DFT results

According to r2SCAN+rVV10, TaV₃O₁₀ in P4/n, tetragonal has a net moment of 0.0 μB per atom. At the AMSET (on r2SCAN's bands) level, BaGe₂PN₅ in Pna2₁, orthorhombic shows a mobility of electrons in the photodiode of 63.1 cm²/(V s) and a mobility of holes in the photodiode of 7.6 cm²/(V s). At the r2SCAN level, HoCo₃B₂ in P6/mmm, hexagonal shows an energy of formation of -0.4 eV per atom. At the PBE0 level, BaSr₇Ga₄Nb₄O₂₄ in P4̄, tetragonal shows an energy of formation of -2.8 eV per atom. According to r2SCAN, GdCmCd₄ in P6/mmm, hexagonal has an energy of formation of -0.3 eV per atom. According to r2SCAN, MgZnSeS in P3m1 has a lattice thermal conductivity in its best direction at 300 K by the Boltzmann equation in r2SCAN of 18.91 W/(m K). According to HSEsol, Nd₂Zr₃O₉ in P1̄, triclinic (remark: 4f levels left out) has a computed band gap of 5.2 eV. According to r2SCAN, CaHgTi₂O₆ in Pmn2₁, orthorhombic has a shear modulus of 73 GPa and a Young's modulus of 184 GPa. According to r2SCAN+rVV10, NaNbO₂ in P6₃/mmc, hexagonal has a volume of 11 Å³ per atom. As measured, NaNbO2 (P63/mmc) has a volume of 11.01 Å³/atom (diffraction). According to r2SCAN, TiV₃Ge₂Si₆ in C222, orthorhombic has a volume of 13 Å³ per atom. At the r2SCAN level, Cu4CdZnSn2S8 in P-42m shows a lattice thermal conductivity in its best direction at 300 K by the Boltzmann equation in r2SCAN of 7.41 W/(m K). According to r2SCAN, RhTe2 in Pa-3 has a phonon-limited resistivity at 300 K along the best direction in r2SCAN of 46.14 μΩ cm, a ratio of the highest to the lowest resistivity by direction in r2SCAN of 1.00, a phonon-limited resistivity at 77 K by Ziman's formula in r2SCAN of 8.69 μΩ cm, a rise of the phonon-limited resistivity with temperature at 300 K in r2SCAN of 0.350 % per K, a Drude lifetime of the electrons at 300 K in r2SCAN of 6.6 fs and a plasma energy in r2SCAN of 4.02 eV. At the r2SCAN level, rutile germanium oxide in P4₂/mnm, tetragonal shows an energy of formation of -1.8 eV per atom. Experimentally, it has a formation enthalpy of -580.1 kJ/mol, or -2.004 eV/atom (298.15 K). At the r2SCAN level, the (211) surface of Ge3P4 in P-43m (remark: may be polar) shows a surface energy of 0.7 J/m². According to HSE06, Mg₃HgS₄ in P4̄3m, cubic has a net moment of 0.0 μB per atom. According to r2SCAN+rVV10, Cs₄SCl₂ in Cmmm, orthorhombic has a bulk modulus of 8 GPa.